Compound  Space group  Case  Method  Remark  Result  expt.
CoNi3  I4/mmm  -  HSE06  doubtful: it relaxed to a cell whose proportions differ from the given one's by over 8%  net magnetic moment μ 1.2 μ_B/atom  Co0.25Ni0.75 (alloy, fcc, Fm-3m): saturation moment per atom 0.876 μB (298 K)
GdScO3  Pnma  +1% uniaxial strain along [100]  SevenNet-l3i5 (machine-learned potential)  -  volume per atom 13 Å³ per atom  unstrained GdScO3 (Pnma): volume 12.47 Å³/atom (diffraction)
TiAl5  C2/m  -  HSE06  -  volume per atom 16 Å³ per atom  -
H2AlCl5  P1  -  HSE06+BSE  -  exciton binding energy (lowest direct state) 1.969 eV; E_X (lowest bright state) 5.379 eV; refractive index n at 589 nm with electron-hole interaction 1.709  -
Mn6Se4TeS  Cm  -  LDA  -  DOS near E_F (about ±0.4 eV) 0.421 states/eV per atom; spin polarization around the Fermi energy -75.21 %; largest local magnetic moment (spin contribution) 4.846 Bohr magnetons  -
Y2Mn2FeCoGe4  C222  -  PBEsol+DMFT  -  maximum PM-phase persistent d-shell moment 2.995 Bohr magnetons; largest instantaneous d-shell magnetic moment 3.275 Bohr magnetons  -
CoAsS4  C2/m  -  r2SCAN  -  calculated E_g 0.5 eV  -
h-TiAl2  -  -3% (100) biaxial strain  PBEsol  -  volume per atom 15 Å³ per atom  unstrained TiAl2 (Cmmm): volume 16.09 Å³/atom (diffraction)
In2Ga2Al3N7  R3m  -  PBEsol  -  transverse elastic wave velocity in the polycrystal 3.988 km/s; Debye temperature derived from elastic moduli 576.6 K  -
TaZn2  I4/mmm  -  HSE06  -  DOS near E_F (about ±0.2 eV) 0.258 states/eV per atom; mean carrier speed at the Fermi energy 7.848 10⁵ m/s; Voigt–Reuss–Hill shear modulus 71.71 GPa; Hill-averaged Young's modulus 182.3 GPa; Poisson's ratio from the Hill-averaged bulk and shear moduli 0.271; polycrystalline longitudinal sound velocity 4.511 km/s  -
La2Rh2AlSi  P4mm  -  PET-OMat-S (machine-learned potential)  -  softest optical mode frequency at q = 0 (negative if unstable) 85.40 1/cm  -
SrRuIrSe6  P312  -  PBEsol  -  volume per atom 23 Å³ per atom  -
Na2CuBi  Cmcm  -  r2SCAN  -  hole effective mass m_h* harmonically averaged over directions 0.404 m_0; Voigt–Reuss–Hill shear modulus 14.30 GPa; Hill-averaged Young's modulus 36.11 GPa; Poisson's ratio from the Hill-averaged bulk and shear moduli 0.262; polycrystalline longitudinal sound velocity 2.929 km/s  -
GaNbO4  C2/m  -  optPBE-vdW  -  volume per atom 13 Å³ per atom  GaNbO4 (C2): volume 12.59 Å³/atom (diffraction)
ScHfZnCd  P4mm  -  r2SCAN  -  DOS near E_F (about ±0.2 eV) 0.714 states/eV per atom; mean carrier speed at the Fermi energy 2.845 10⁵ m/s; directionally averaged bare plasma frequency 3.192 eV; ab-plane unscreened plasma frequency 3.227 eV; Drude plasma energy ħω_p along the c axis 3.120 eV; direction-averaged ρλ 17.82 10⁻¹⁶ Ω m²  -
Sc2MgSi2  P4/mbm  on the lattice of Sc2AlSi2  r2SCAN  -  basal-plane resistivity due to electron-phonon scattering at 300 K 27.34 μΩ cm; ρ_c (phonon-limited, 300 K) 21.68 μΩ cm; electron-phonon coupling parameter 0.217; conduction-electron mean free path at 300 K 10.41 nm  -
KCdBiCl6  P312  -  HSE06  without LO-TO splitting  top zone-centre optical mode 249 1/cm  -
Rh3Sb  P63/mmc  -  MS-B86bl  -  volume per atom 15 Å³ per atom  -
GaBN2  P-4m2  -  LDA  doubtful: it includes the strain energy of another functional's geometry  mixing energy relative to GaN and BN in the F-43m structure 328.7 meV per atom  -
TiAuIn2  P4/mmm  -  HSE06  -  E_form -0.2 eV/atom  -
LiKSO4  I-4  -  r2SCAN  -  ε_∞ (isotropic average) 2.038; polarization-averaged long-wavelength refractive index 1.428; n_e − n_o -0.004  LiKSO4 (II, P63): size of the birefringence 0.0006 (at 546.1 nm); LiKSO4 (P63): refractive index 1.471 (powder, at 589 nm, in the basal plane, grain immersion in white light)
Zr2N  R-3m  -  LDA  -  DOS near E_F (about ±0.2 eV) 0.661 states/eV per atom; mean carrier speed at the Fermi energy 4.144 10⁵ m/s  -
Ta3Nb2Mo  Cmmm  -  HSE06  -  volume per atom 17 Å³ per atom  -
Sc3In3GaN7  R3m  -  PBEsol  -  c13 99.82 GPa; c33 384.2 GPa; c44 100.1 GPa; Poisson's ratio from the Hill-averaged bulk and shear moduli 0.259; polycrystalline longitudinal sound velocity 7.252 km/s; transverse elastic wave velocity in the polycrystal 4.138 km/s  -
TiNb2C2  Immm  -  HISS+SOC  -  DOS near E_F (about ±0.2 eV) 0.280 states/eV per atom  -
Ge3S5Se  Cm  -  r2SCAN+D3(BJ)  doubtful  hole effective mass m_h* harmonically averaged over directions 0.492 m_0  -
Hf3Co6Al2In  Immm  -  LDA  -  net magnetic moment μ 0.2 μ_B/atom  -
TaRu2Si  P4/mmm  -  LDA  -  DOS near E_F (about ±0.2 eV) 0.606 states/eV per atom; mean carrier speed at the Fermi energy 4.823 10⁵ m/s; Voigt–Reuss–Hill shear modulus 114.8 GPa; Hill-averaged Young's modulus 304.6 GPa; c11 464.5 GPa; c12 181.4 GPa  -
HfZrZn2  P4mm  -  PBEsol  -  DOS near E_F (about ±0.2 eV) 0.704 states/eV per atom; mean carrier speed at the Fermi energy 3.528 10⁵ m/s; Voigt–Reuss–Hill shear modulus 47.96 GPa; Hill-averaged Young's modulus 125.2 GPa; c11 150.4 GPa; c12 72.93 GPa  -
Zr2SnN  R3m  -  PBEsol  -  electron-phonon resistivity at 300 K 16 μΩ cm  -
Al2NP  Pmc2_1  -3% (010) biaxial strain  r2SCAN  -  lattice parameter a 3.363 Å; lattice parameter b 6.181 Å; c 5.449 Å; ρ 2.901 g/cm^3; average nearest-neighbour interatomic distance 2.000 Å; smallest first-neighbour distance of aluminum 1.889 Å  -
Ca2AgGa  Fm-3m  -  OFR2  -  volume per atom 24 Å³ per atom  -